Simulation summary

Ga2ScInN4 (Pmmm) was studied in RPBE, where its density of states within about 0.4 eV of the Fermi level equals 0.059 states/eV per atom.

The point defect Pb_Ga (9-fold site) in Ti-Ga compound Ti5Ga4 (P6_3/mcm) (1 of 16 replaced) was studied in DFT (r2SCAN), where its lattice constant a equals 7.866 Å, its lattice constant c equals 5.439 Å, its mean distance from the doped site to its 9 nearest neighbours equals 2.932 Å and its change in volume per atom equals 1.977 %.

Within rVV10, Bi substituting for Te (site 3 of 5) in Ge2InSbTe5 (P3m1) (1 in 20) is found to have a substitution energy of 0.61 eV.

Within DFT-PBEsol, the (11-20) surface of HfMoN2 (P-6m2) (5.4 Å film) is found to have a work function of 3.47 eV.

Within DFT (r2SCAN), the point defect Cl_O in TiSiN2O (Cc) (with 25% chlorine) is found to have a net spin moment of the cell of 1 μB and a largest spin moment on one atom of 0.396 μB.

hafnium tantalum niobium carbide (Hf2TaNbC4) (C2/m) was studied in DFT (r2SCAN), where its density of states within about 0.2 eV of the Fermi level equals 0.288 states/eV per atom.

LiSi2N3 (Cmc21) was studied in mBJ, where its calculated widest gap near the Fermi level equals 6.252 eV and its calculated gap between filled and empty levels equals 6.252 eV. As measured, it has an optical gap of 6.4 eV (the energy of exciton creation, at an unstated temperature, by diffuse reflectance).

Within rSCAN, the (0 1 0) face of indium gallium phosphide (In2GaP3) (Imm2) (18.2 Å thick film) (remark: doubtful: it includes the strain energy of another functional's geometry) is found to have a surface energy of 0.76 J/m².

Within PBE+D3(BJ), a neutral Li vacancy (6-fold site) in Li3As (P6/mmm) (32-atom cell, As-rich) (remark: doubtful: it includes the strain energy of another functional's geometry) is found to have a formation energy of 1.26 eV.

The neutral point defect V_Cd in CdTe (cadmium telluride) (32-atom supercell) was studied in DFT-PBE (remark: doubtful: the moment doesn't fit the electron count, so bands are partly filled on this k-mesh), where its net spin moment of the cell equals 0.750 μB and its largest spin moment on one atom equals 0.083 μB.

The neutral point defect V_Te (next to 3 Sb) in Hg2Sb2Te5 (P-3m1) (36-atom supercell) was studied in PBE+D3(BJ), where its mean outward shift of the defect site's first shell of neighbours equals -0.101 Å and its largest shift of a host atom equals 0.305 Å.

the Au-Ag compound AuAg6 (R-3) was studied in EAM (force field), where its shear modulus (Hill average) equals 32.08 GPa, its Young's modulus (Hill average) equals 87.31 GPa, its elastic constant C11 equals 160.1 GPa, its elastic constant C12 equals 82.77 GPa, its elastic constant C13 equals 71.49 GPa and its elastic constant C33 equals 169.4 GPa.

Within DFT (LDA), the (11-20) face of Ni-Zn-Sn compound NiZnSn2 (P-3m1) (4.2 Å thick film) is found to have a density of states within about 0.2 eV of the Fermi level of 0.629 states/eV per atom.

Within DFT-PBE, the point defect Cl_C in niobium chromium aluminum carbide (NbCrAlC) (P6_3mc) (1 of 8 replaced) is found to have a density of states within about 0.4 eV of the Fermi level of 0.599 states/eV per atom.

The (100) surface of KZnBi (P4/nmm) (7.1 Å film) was studied in rSCAN (remark: doubtful: it includes the strain energy of another functional's geometry), where its surface energy equals 0.27 J/m².

the GeSi5 (11-20) surface (P3m1) (7.8 Å film with H-terminated surfaces) was studied in PBE0@PBE, where its electron affinity equals 2.92 eV.

Within DFT (LDA), the W-Mo compound W3Mo2 (Fmmm) is found to have a calculated band gap of 0.00 eV.

Within HSE06@PBE, a sheet of InGaSSe (P3m1) (4 layers) is found to have a calculated band gap of 1.35 eV.

Within DFT-PBE, the rock-salt lead selenide (0 0 1) surface (15.5 Å thick film) is found to have a surface energy of 0.18 J/m².

Within DFT-PBEsol, mercury zinc arsenide (HgZn4As3) (P4/mmm) is found to have a lattice constant a of 4.006 Å and a lattice constant c of 10.05 Å.

The neutral point defect V_Te (site 1 of 2) in Cd5S2SeTe2 (Cm) (30-atom supercell) was studied in DFT (r2SCAN), where its mean outward shift of the defect site's first shell of neighbours equals -0.409 Å and its largest shift of a host atom equals 0.688 Å.

The (11-20) face of LiInTe2 (lithium indium telluride) (P3m1) (6.9 Å thick film) was studied in PBE+D3(BJ) (remark: doubtful: it includes the strain energy of another functional's geometry), where its surface energy equals 0.39 J/m².

Within r²SCAN+rVV10, a sheet of AlBr3 (aluminum bromide) (C2/m) (2 ML) is found to have an ionization potential of 7.31 eV.

The neutral point defect V_O (next to 1 Zr) in Pb2ZrTiO6 (PZT 50/50) (P4mm) (30-atom supercell, elemental reference states) was studied in MACE-MPA-0 (machine-learned potential), where its formation energy equals 4.94 eV.